{"compound": "tetragonal FeIrSi₂", "space_group": "P4/mmm", "method": "DFT-LDA", "remark": "doubtful: it includes the strain energy of another functional's geometry", "formation enthalpy [eV/atom]": -0.46}
{"compound": "orthorhombic TiCuZnAl", "space_group": "Pmmm", "method": "HSE06 hybrid DFT", "remark": "doubtful: it relaxed to a cell whose proportions differ from the given one's by over 8%", "volume [Å3/atom]": 14.5}
{"compound": "hexagonal Mn₅Fe", "space_group": "P6̄2m", "system": "[112̄0], [11̄00] shear strain component = +1.12%", "method": "HISS", "calculated energy gap [eV]": 0.00}
{"compound": "tetragonal MgAuZn₂", "space_group": "I4/mmm", "method": "r²SCAN-L", "volume [Å3/atom]": 15.9}
{"compound": "rhombohedral MgHfN₂", "space_group": "R3̄m", "method": "DFT (PBEsol)", "elastic stiffness c33 [GPa]": 371.9, "elastic stiffness c44 [GPa]": 106.3, "polycrystalline Poisson's ratio ν (Hill average)": 0.209, "longitudinal sound velocity vl (polycrystalline) [km/s]": 6.677, "S-wave velocity of the polycrystalline material [km/s]": 4.049, "θD^el [K]": 598.2}
{"compound": "monoclinic Ta₃CuAl₂", "space_group": "P2/m", "method": "HLE17", "electronic density of states near the Fermi level (within about 0.2 eV) [states/eV per atom]": 0.522}
{"compound": "orthorhombic TiAuInGa", "space_group": "Pmmm", "method": "WC", "remark": "doubtful: it includes the strain energy of another functional's geometry", "ΔH_mix relative to TiAuIn₂ (P4/mmm) and TiAuGa₂ (P4/mmm) [meV/atom]": 27.45}
{"compound": "orthorhombic HfZrCo₂Zn", "space_group": "Imm2", "method": "r2SCAN meta-GGA", "remark": "without LO-TO splitting", "ω_max(Γ) [cm^-1]": 254}
{"compound": "CsKScInCl6", "space_group": "R3", "method": "r2SCAN meta-GGA", "remark": "doubtful", "mh* (harmonic average over directions) [m_e]": 1.042}
{"compound": "orthorhombic InAlPAs", "space_group": "Pmm2", "system": "+1.5% strain applied along the [001] axis", "method": "DFT (PBEsol)", "strain energy per atom [meV/atom]": 1.023, "uniaxial stress σ (positive in tension) [GPa]": 0.928}
{"compound": "BaLa2ZnSe5", "space_group": "I4/mcm", "system": "on the lattice of BaLa2ZnS5", "method": "r²SCAN+D4", "calculated energy gap [eV]": 1.12}
{"compound": "monoclinic InAl₃N₄", "space_group": "Pm", "method": "DFT (PBEsol)", "mean distance d_avg of the 4 nearest atoms from the N site [Å]": 1.966}
{"compound": "rhombohedral SbN₉", "space_group": "R3̄", "system": "at 4 gigapascals", "method": "PET-OMat-S+D3(BJ) (machine-learned potential)", "volume [Å3/atom]": 12.6}
{"compound": "trigonal Hf₆O", "space_group": "P3̄1m", "system": "in the Ti₆O lattice", "method": "HSE06 hybrid DFT", "calculated energy gap [eV]": 0.00}
{"compound": "monoclinic CsHI₂", "space_group": "C2/c", "method": "HSE06 hybrid DFT", "calculated minimum direct band gap [eV]": 5.100}
{"compound": "monoclinic Na₂AgAuF₄", "space_group": "Pm", "method": "SOGGA", "volume [Å3/atom]": 13.6}
{"compound": "Cu3N", "space_group": "Pm-3m", "system": "+1.5% biaxial strain in the (001) plane", "method": "r2SCAN meta-GGA", "remark": "without LO-TO splitting", "ω_max(Γ) [cm^-1]": 697, "experiment": "Cu3N (cubic anti-ReO3, Pm-3m): highest zone-centre phonon = 629.1 cm⁻¹ (film, FTIR reflectivity and transmissivity)"}
{"compound": "monoclinic Mg₂CdHgZn₂Te₆", "space_group": "P2", "system": "ε_biax = +1.2% in the (001) plane", "method": "r2SCAN meta-GGA", "calculated minimum direct band gap [eV]": 0.974}
{"compound": "TiNiIn5", "space_group": "P4/mmm", "method": "r2SCAN meta-GGA", "lowest q = 0 optical phonon frequency ν_opt (minus sign if imaginary) [cm^-1]": 74.12}
{"compound": "orthorhombic Hf₂SiGeO₈", "space_group": "C222", "method": "r²SCAN+D3(BJ)", "me* [m_e]": 0.60}
{"compound": "GaSbTeO6", "space_group": "P312", "method": "DFT (PBEsol)", "formation enthalpy [eV/atom]": -1.15}
{"compound": "TiWSSe3", "space_group": "P3m1", "method": "rVV10", "remark": "without LO-TO splitting", "ω_max(Γ) [cm^-1]": 361}
{"compound": "C15 ZrCo₂", "system": "[001] axis strained by +1.6%, remaining dimensions unchanged", "method": "DFT (PBEsol)", "ρλ along the c-axis [10⁻¹⁶ Ω m²]": 8.235, "strain energy per atom [meV/atom]": 3.319, "uniaxial stress σ (positive in tension) [GPa]": 4.839}
{"compound": "β-TeO₃", "system": "ε_biax = -2% in the (0001) plane", "method": "SOGGA11-X", "volume [Å3/atom]": 11.1, "experiment": "unstrained TeO3 (R-3c): volume = 11.27 Å³/atom (diffraction)"}
{"compound": "monoclinic Ba₂AgAuSb₂", "space_group": "Pc", "system": "-0.5% strain applied along the [100] axis", "method": "r2SCAN meta-GGA", "volume [Å3/atom]": 31.6}
{"compound": "trigonal CsCdTlCl₆", "space_group": "P312", "system": "ε_biax = +0.75% in the (0001) plane", "method": "optB88-vdW", "calculated minimum direct band gap [eV]": 2.391}
{"compound": "trigonal Ge₃N₄", "space_group": "P31c", "method": "DFT (PBEsol)", "remark": "without LO-TO splitting", "ω_max(Γ) [cm^-1]": 876, "experiment": "Ge3N4 (Fd-3m): highest zone-centre phonon = 856 cm⁻¹ (powder, Raman spectroscopy)"}
{"compound": "tetragonal YFeSi", "space_group": "P4/nmm", "method": "HSE06 hybrid DFT", "lowest q = 0 optical phonon frequency ν_opt (minus sign if imaginary) [cm^-1]": 145.5}
{"compound": "monoclinic NbOCl₂Br", "space_group": "C2/m", "system": "at 4 gigapascals", "method": "r²SCAN+D3(BJ)", "lowest q = 0 optical phonon frequency ν_opt (minus sign if imaginary) [cm^-1]": -69.42}
{"compound": "hexagonal LiSrP", "space_group": "P6̄m2", "system": "ε_biax = +1.2% in the (112̄0) plane", "method": "HSE06 hybrid DFT", "calculated minimum direct band gap [eV]": 1.747, "strain energy per atom [meV/atom]": 2.115, "mean in-plane normal stress in the tension-positive convention [GPa]": 1.234}
{"compound": "CuIn", "space_group": "C2/m", "method": "OFR2", "electronic density of states near the Fermi level (within about 0.2 eV) [states/eV per atom]": 0.246, "average electron speed at the Fermi level [10⁵ m/s]": 11.11}
{"compound": "orthorhombic InGa₃Al₂Sb₆", "space_group": "Pmm2", "method": "DD-r²SCANH", "calculated energy gap [eV]": 0.84}